We ran DFT (r2SCAN) on the (10-10) surface of Ti6Ga2O (P-3m1) and found that its work function is 4.1 eV.
We ran hybrid DFT (HSE06) on Ba2CdAs2 (Ibam) and found that its computed band gap is 1.3 eV.
When Mo3O36ReSc17 (P1, #1) is calculated with DFT (r2SCAN), the density is 4.70 g/cm³, the energy above competing phases is 29 meV/atom and the cohesive energy is 6.79 eV/atom.
When As32Be15Si16Ti (I-4, #82) is calculated with DFT (r2SCAN), the formation energy is -0.3 eV/atom.
When CuGa5O8 (F-43m, #216) is calculated with hybrid DFT (HSE06), the computed least direct gap is 0.47 eV, the density is 6.22 g/cm³ and the energy above competing phases is 80 meV/atom.
We ran DFT (r2SCAN) on Co2Si (P-62m, #189) and found that its volume is 11 Å³/atom. Measurements on Co2Si (Pnma) find a volume of 10.89 Å³/atom (diffraction).
When LaRh4Ge6 (I-42m) is calculated with DFT (r2SCAN), the volume is 18 Å³/atom.
When As7LuS48Sb24 (Cm, #8) is calculated with r2SCAN+D4, the density is 4.41 g/cm³ and the energy above competing phases is 18 meV/atom.
When the (110) surface plane of CGaSm3 (Pm-3m, #221) is calculated with DFT (r2SCAN), the work function is 2.3 eV.
We ran an optimally tuned hybrid (PBE-based, with a spin-orbit correction) on CuZn2GaS4 (I-42m) and found that its computed excess of the least direct gap over the band gap, by the optimally tuned hybrid is 0.00 eV.
When Bi2GeTe4 (R-3m) is calculated with DFT (r2SCAN), the volume is 34 Å³/atom. In experiments on Bi2GeTe4 (R-3m), the volume is 29.61 Å³/atom (diffraction).
When Ca7MnSe16Sn4 (C2/m, #12) is calculated with HSEsol (remark: the magnetic order is undecided), the largest atomic moment is 4.54 μB, the magnetisation is 0.08 T and the lead of parallel spins over the best other order is -1 meV per magnetic atom.
When interstitial N in V3N2 (R-3c) is calculated with DFT (r2SCAN), the binding energy of one added N atom is 0.75 eV, the volume that one added N atom takes up is 3.2 Å³ and the change of the cell's net moment with one N atom added is 0.00 μB.
We ran DFT (r2SCAN) on Ga3Hf3Nb2 (P63/mcm, #193) and found that its density is 10.52 g/cm³, its energy above competing phases is -59 meV/atom, its cohesive energy is 5.59 eV/atom and its states at Fermi level is 0.36 per eV per atom.
We ran DFT (r2SCAN) on Sn as a dilute alloying solute in BCo5Si2 (I4/mcm, #140) and found that its heat of solution of Sn on Si's site is 1.59 eV, its heat of solution of Sn on Si's site at saturation is 1.59 eV and its change of volume by one atom of Sn on Si's site is 9.7 Å³.
We ran DFT (r2SCAN) on PaSc3 (P63/mmc) (no spin) and found that its volume is 25 Å³/atom.
When Al7GaO48Ta16 (Fmmm, #69) is calculated with hybrid DFT (HSE06), the computed band gap is 1.1 eV.
When ordered LiBr0.2Cl0.8 (R-3m, #166) is calculated with DFT (r2SCAN), the shear modulus is 22 GPa and the Young's modulus is 55 GPa.
We ran r2SCAN+rVV10 on the (20-21) surface of YGa3 (P63/mmc) and found that its work function is 4.1 eV.
When a neutral O vacancy in O6PbSnTi2 (Amm2, #38) is calculated with r2SCAN+U, the change of the net moment by a vacancy is 2 μB.
We ran DFT (r2SCAN) on Fe3GaSi2 (P4/mmm, #123) and found that its formation energy is -0.1 eV/atom.
When monoclinic O3RbTa is calculated with hybrid DFT (HSE06), the volume is 17 Å³/atom. Experimentally, it has a volume of 16.53 Å³/atom (diffraction).
We ran hybrid DFT (HSE06) on CuGaTe4Zn2 (I-42m, #121) and found that its computed band gap is 1.7 eV.
When Ca24Hf3O32Ru (Pm-3m, #221) is calculated with DFT (r2SCAN) (remark: the magnetic order is undecided), the largest atomic moment is 1.18 μB, the magnetisation is 0.03 T and the lead of parallel spins over the best other order is 0.0 meV per magnetic atom.
We ran r2SCAN+rVV10 on the (0001) surface of ScInTe2 (R-3m) and found that its ionization potential is 3.6 eV.
When β-GeS2 (P21/c, #14) is calculated with an optimally tuned hybrid (PBE-based, with a spin-orbit correction), the computed excess of the least direct gap over the band gap, by the optimally tuned hybrid is 0.00 eV.
When AgKO6P2 (P21/c, #14) is calculated with hybrid DFT (HSE06), the volume is 15 Å³/atom. As measured, it has a volume of 14.85 Å³/atom (diffraction).
We ran DFT (r2SCAN) on the (11-20) surface of SrBiFeTiO6 (R3) (remark: with the H2O split) and found that its adsorption energy of H2O on a metal or metalloid ion is -2.25 eV.
When CdZn4Te4Se (Imm2) is calculated with r2SCAN+rVV10, the density is 5.69 g/cm³, the energy above competing phases is 13 meV/atom and the cohesive energy is 2.65 eV/atom.
We ran DFT (r2SCAN) on the (101) surface plane of tetragonal Si2W (slab: large) and found that its adsorption energy of C by r2SCAN is 2.51 eV, its adsorption energy of O by r2SCAN is -0.89 eV and its adsorption energy of C less that of O by r2SCAN is 3.40 eV.
When AlPdPr (P-62m, #189) is calculated with DFT (r2SCAN), the formation energy is -0.8 eV/atom.
We ran DFT (r2SCAN) on Ba2MnTiO6 (R-3m) and found that its magnetic moment is 0.0 μB/atom.